SO2 [Aea2]
functional: r2SCAN+rVV10
V/N: 17.0 Å3/atom
measured: volume 18.45 Å³/atom (143 K, diffraction)

SrRh2Al3 [No. 191]
functional: r²SCAN
enthalpy of formation: -0.72 eV atom⁻¹

Ca11Fe2N10 [No. 8], H(i) center
functional: r²SCAN
H–host binding energy for a single guest atom: 0.83 eV
relaxation volume Ω_rel of an interstitial hydrogen atom: -6.6 Å³
change in the cell's net magnetic moment due to a single hydrogen interstitial: 1 μB

Cd2ZnTe3 [No. 9], Tl(Cd) center
functional: r2SCAN+rVV10, against HSE06's band edges
donor CTL below the CB minimum: 0.74 eV
depth of the defect's deepest level from the nearer band edge: 0.74 eV

Li5Cu7 [No. 12], (20-1) face
functional: the study of adsorption in HSE06+D4 (starting from r2SCAN's structures)
energy of adsorption of sulfur from D4-corrected HSE06: -2.81 eV

orthorhombic SrPbO3 [Pnma], element: O
functional: r2SCAN, initial state alone
mean initial-state O 1s core-level binding energy: 526.47 eV
span of 1s core-level energies over all oxygen sites without final-state effects: 0.01 eV

BiCo2O6 [P-31m], (2-1-12) surface
functional: r2SCAN+rVV10
γ_surf: 1.23 J/m2

ordered Hg0.2Cd0.8O [No. 87], (100) face
functional: r²SCAN
γ_surf: 0.89 J/m2

triclinic CaGe2O5
functional: HSE06
calculated band gap: 4.56 eV

GeAsSe [No. 52]
functional: r2SCAN+rVV10
net spin moment: 0.00 Bohr magnetons per atom

anticotunnite magnesium silicide, F(i) center
functional: r²SCAN
relaxation volume Ω_rel of an interstitial fluorine atom: 14.4 Å³
change in the cell's net magnetic moment due to a single fluorine interstitial: 0.00 μB

Mg2ZrIr3 [No. 164], (10-13) face
functional: r²SCAN
WF: 4.34 eV